Simulation summary

Crystal, Symmetry, Case, lab value, Functional, Remark, Result
PtTiGeSi, "Pmn21, #31", -, -, PBEsol+DMFT, -, calculated energy gap 0.00 eV
AgZrGe, "P4/nmm, #129", -, -, MS2, -, formation enthalpy -0.56 eV per atom
AgH4WNTe4, "I-4, #82", -, -, HSE06+D3, -, average volume per atom 21.7 A^3/atom
trigonal BaSi2, P-3m1, -2% uniaxial strain along [1-100], unstrained BaSi2 (P-3m1): volume 25.20 Å³/atom (diffraction), LDA, -, average volume per atom 23.9 A^3/atom
MoMnBa2O6, "Fm-3m, #225", -, "ordered moment 3.87 μB (for Mn, 1.5 K, neutron powder diffraction)", PBEsol, doubtful, maximum spin magnetic moment on a single atom 3.603 Bohr magnetons
Sn4Se3SC4N4F4, "Pm, #6", under biaxial strain of +0.75% in the (001) plane, -, r2SCAN+rVV10, -, a-axis lattice constant 7.739 angstrom; length of lattice vector b 4.334 angstrom; length of lattice vector c 12.05 angstrom; calculated density 3.797 g/cm^3; average distance from each atom to its closest neighbor 1.706 angstrom; smallest first-neighbour distance of fluorine 2.202 angstrom
Pt2ZrVS8, "P3m1, #156", -, -, r2SCAN+D3(BJ), -, "near-Fermi-level density of states (DOS, window half-width ≈ 0.4 eV) 0.269 states/eV per atom; DOS spin polarization near E_F 68.39 %; maximum spin magnetic moment on a single atom 1.393 Bohr magnetons"
C12H9NOS2, "P21/c, #14", -, -, r2SCAN+D3(BJ), -, a-axis lattice constant 6.816 angstrom; length of lattice vector c 21.92 angstrom; calculated density 1.532 g/cm^3; average distance from each atom to its closest neighbor 1.204 angstrom; conventional-cell β 93.40 degrees; smallest first-neighbour distance of hydrogen 1.076 angstrom
lanthanum titanium trioxide, "Imma, #74", -, -, r2SCAN, -, bulk modulus B 192 GPa
Fe7Co, Pmmm, -, -, r2SCAN, -, bulk modulus B 181 GPa
ZnCaO2, "Pmmn, #59", -, -, HSE06@PBE, -, calculated energy gap 4.21 eV
TiGa4O8, "C2/m, #12", +1.5% shear deformation between [001] and [010], -, r2SCAN, -, optical absorption threshold at 10 per micron 4.023 eV; reflectance (589 nm) 12.53 %; real part of the complex refractive index at 589 nm 2.096; k (589 nm) 0.000; real part of the complex refractive index at 193 nm 2.011; k (193 nm) 0.620
NiFe2Mn, "P4/mmm, #123", -, -, MACE-MPA-0 (machine-learned potential), without LO-TO splitting, highest optical phonon frequency at Γ 231 cm⁻¹
Nb2CdCa3O9, "P-3m1, #164", -, -, HSE06, doubtful, harmonic mean of the directional hole effective masses 1.542 m_0
CuCsF3, "P4/mbm, #127", -, -, PBEsol+SOC, -, net magnetic moment μ 0.04 μB per atom
YZnGa, P-6m2, -, -, r2SCAN, -, "near-Fermi-level density of states (DOS, window half-width ≈ 0.2 eV) 0.529 states/eV per atom; mean Fermi speed 5.935 10⁵ m/s; relative energy E_rel (reference: P63/mmc structure) 15.23 meV/atom"
V2Ni3Pd3, Fmmm, -, -, PBEsol, -, bulk modulus B 219 GPa
Sr3HfTiO7, I4mm, +2.25% biaxial strain in the (110) plane, -, r2SCAN, -, relative change in the (110) interplanar spacing -1.475 %
L12 Cu3Pt, -, -, "formation enthalpy -0.1119 eV/atom (powder, direct synthesis calorimetry)", LDA, -, formation enthalpy -0.13 eV per atom
Ge5C3, "P-43m, #215", -, -, GFN1-xTB (tight binding), -, average volume per atom 15.3 A^3/atom
NiNbSi, "Imma, #74", -, -, vdW-DF-cx, doubtful: it includes the strain energy of another functional's geometry, relative energy E_rel (reference: Pnma structure) 59.51 meV/atom
Mn2Hf2N, "Cmmm, #65", -, -, HSE06, -, "near-Fermi-level density of states (DOS, window half-width ≈ 0.2 eV) 0.440 states/eV per atom; DOS spin polarization near E_F -10.76 %; maximum spin magnetic moment on a single atom 3.816 Bohr magnetons"
BiCsH, "C2/m, #12", -, -, PBEsol, -, calculated energy gap 0.00 eV
Cs3Cl2Br, "P-6m2, #187", +1.6% axial strain along [0001] at fixed cross-section, -, PBEsol, doubtful, harmonic mean of the directional hole effective masses 3.899 m_0